Pt5Mg (P4/mmm, no. 123) by DFT (r2SCAN) (remark: without LO-TO splitting) → ω_max(Γ) 301 cm^-1
Heusler TaCo2Al, uniaxial strain ∥ [110]: -1.5% by SevenNet-0 (machine-learned potential) (remark: without LO-TO splitting) → ω_max(Γ) 238 cm^-1
Mg4Hg3S6Se (R3m, no. 160), at 1 gigapascals by PET-OMat-S (machine-learned potential) (remark: without LO-TO splitting) → ω_max(Γ) 377 cm^-1
InGa4P3Sb2 (R3m, no. 160), in the unit cell of InGa4As3Sb2 by SevenNet-l3i5 (machine-learned potential) (remark: without LO-TO splitting) → ω_max(Γ) 323 cm^-1
Hf2Ru3Sn (P-3m1, no. 164) by PET-OMat-S (machine-learned potential) (remark: without LO-TO splitting) → ω_max(Γ) 219 cm^-1
Al4InNPAs3 (Cm, no. 8) by DFT (PBEsol) (remark: without LO-TO splitting) → ω_max(Γ) 691 cm^-1
Pt4Si3Ge (Pm) by DFT (PBEsol) (remark: without LO-TO splitting) → ω_max(Γ) 398 cm^-1
Si5CGe4 (R3m, no. 160) by DFT (r2SCAN) (remark: without LO-TO splitting) → ω_max(Γ) 744 cm^-1
MnFeB2 (Amm2), +1.5% biaxial strain in the (001) plane by MACE-MPA-0 (machine-learned potential) (remark: without LO-TO splitting) → ω_max(Γ) 690 cm^-1
Au2SnS2Se (Cmc21) by DFT (PBEsol) (remark: without LO-TO splitting) → ω_max(Γ) 372 cm^-1
corundum-type In2S3, under biaxial strain of +1% in the (10-10) plane, other dimensions fixed by DFT (PBEsol) (remark: without LO-TO splitting) → ω_max(Γ) 322 cm^-1 [measured: unstrained In2S3 (beta, I41/amd): highest zone-centre phonon = 368 cm⁻¹ (300 K, Raman)]
Rb2KNbO4 (I-42m, no. 121) by hybrid DFT (HSE06) (remark: without LO-TO splitting) → ω_max(Γ) 828 cm^-1
TaRu5Si4 (P4/mmm, no. 123), at 4 gigapascals by DFT (r2SCAN) (remark: without LO-TO splitting) → ω_max(Γ) 468 cm^-1
Li2ZrCl6 (R-3, no. 148) by rVV10 (remark: without LO-TO splitting) → ω_max(Γ) 335 cm^-1
AuAsS (Pnma, no. 62) by PET-OMAD-S (machine-learned potential) (remark: without LO-TO splitting) → ω_max(Γ) 347 cm^-1
Mn2OsC6As6 (P-31m, no. 162) by SevenNet-l3i5 (machine-learned potential) (remark: without LO-TO splitting) → ω_max(Γ) 1020 cm^-1
COS (R3m, no. 160) by HSE06+D3 (remark: without LO-TO splitting) → ω_max(Γ) 2103 cm^-1 [measured: COS (R3m): highest zone-centre phonon = 2004 cm⁻¹ (film, 65 K, infrared transmission at normal incidence)]
B3 BeSe, (111)-plane biaxial strain: +2.4% by DFT (PBEsol) (remark: without LO-TO splitting) → ω_max(Γ) 503 cm^-1 [measured: BeSe (F-43m): highest zone-centre phonon = 501 cm⁻¹ (film, Raman scattering)]
LiTiRhPb (F-43m, no. 216), in the unit cell of LiZrRhPb by DFT (PBEsol) (remark: without LO-TO splitting) → ω_max(Γ) 350 cm^-1
TiGaSi (Cmcm, no. 63) by DFT (PBEsol) (remark: without LO-TO splitting) → ω_max(Γ) 400 cm^-1
orthorhombic RuB2, (100)-plane biaxial strain: -0.5% by hybrid DFT (HSE06) (remark: without LO-TO splitting) → ω_max(Γ) 858 cm^-1
WNi3 (P6_3/mmc, no. 194) by hybrid DFT (HSE06) (remark: without LO-TO splitting) → ω_max(Γ) 277 cm^-1
InAl4AsSb4 (R3m, no. 160) by DFT (PBEsol) (remark: without LO-TO splitting) → ω_max(Γ) 348 cm^-1
CsSbSTe (R3m, no. 160) by DFT (r2SCAN) (remark: without LO-TO splitting) → ω_max(Γ) 210 cm^-1